BaGa2GeTe5 (P-1) | r2SCAN+rVV10 | computed band gap 0.00 eV
KSr2Ti2OsO9 (P21/m) | r2SCAN+U | computed band gap 0.94 eV
dwornikite (NiSO4·H2O) | HSE06 | computed band gap 5.41 eV
InBi2 (C2/m) | r2SCAN+rVV10 | computed band gap 0.00 eV
Zn2PN3 (P63mc) | HSE06 | computed band gap 3.47 eV; vs lab value: Zn2PN3 (Cmc21): band gap 3.8 eV (powder, 295 K, diffuse reflectance)
Mn2Sc2S5 (C2/m) | r2SCAN+rVV10 | computed band gap 1.26 eV
SrZrO3 (P63/mmc) | DD-r2SCANH with spin-orbit coupling | computed band gap 4.10 eV
Pt3Zn5Sn2 (P4/mmm) | r²SCAN | computed band gap 0.00 eV
Hf2Sn4Nb2O13 (P21) | HSE06 | computed band gap 2.24 eV
Mg3Mn2N4 (C2/m) | r²SCAN | computed band gap 1.32 eV
Hf2NbFe (Imm2) | r²SCAN | computed band gap 0.00 eV
ordered Cs0.25K0.5Li0.25Ge0.75Si0.25 (Pnma) | HSE06 | computed band gap 1.92 eV
VFe3Al4 (I4/mmm) | r²SCAN | computed band gap 0.00 eV
W3Se6S4 (C2) | G0W0 with spin-orbit coupling | computed band gap 1.88 eV
LaNi2Rh5B2 (Cmmm) | PBEsol | computed band gap 0.00 eV
Sr2In3N2 (Immm) | r²SCAN | computed band gap 0.00 eV
ScRu3Au (P-3m1) | r²SCAN | computed band gap 0.00 eV
Cu3In2Ga3P2S6 (I-42m) | r2SCAN+rVV10 | computed band gap 0.94 eV
Li2O (lithium oxide) (P-62m) | HSE06 | computed band gap 7.02 eV; vs lab value: Li2O (Fm-3m): band gap 8.0 eV
Tl9InTe6 (I4/m) | HSE06 (remark: without spin-orbit coupling) | computed band gap 0.07 eV
Hf3WN6 (R3) | r²SCAN | computed band gap 2.03 eV
In2V2Te5 (P-6m2) | r2SCAN+rVV10 | computed band gap 0.00 eV
K4HgCdAsP (R3m) | HSE06 | computed band gap 1.71 eV
Na3AcOs2Si2O12 (Pn-3) | HSE06 | computed band gap 2.10 eV
MgSc2ZrO6 (Ibca) | HSE06 | computed band gap 5.89 eV
SrMg4O5 (P21/m) | r²SCAN | computed band gap 0.10 eV
CuHfVO5 (P21/c) | r²SCAN | computed band gap 0.86 eV
Y2VO5 (P212121) | r2SCAN+U | computed band gap 1.14 eV
IrV2O7 (Cmmm) | r2SCAN+rVV10 | computed band gap 0.00 eV
AgAt (silver astatide) (F-43m) | HSE06 | computed band gap 1.43 eV
NiAl2GeO6 (R3) | r²SCAN | computed band gap 3.30 eV
ScZnCH (R-3m) | r²SCAN | computed band gap 0.00 eV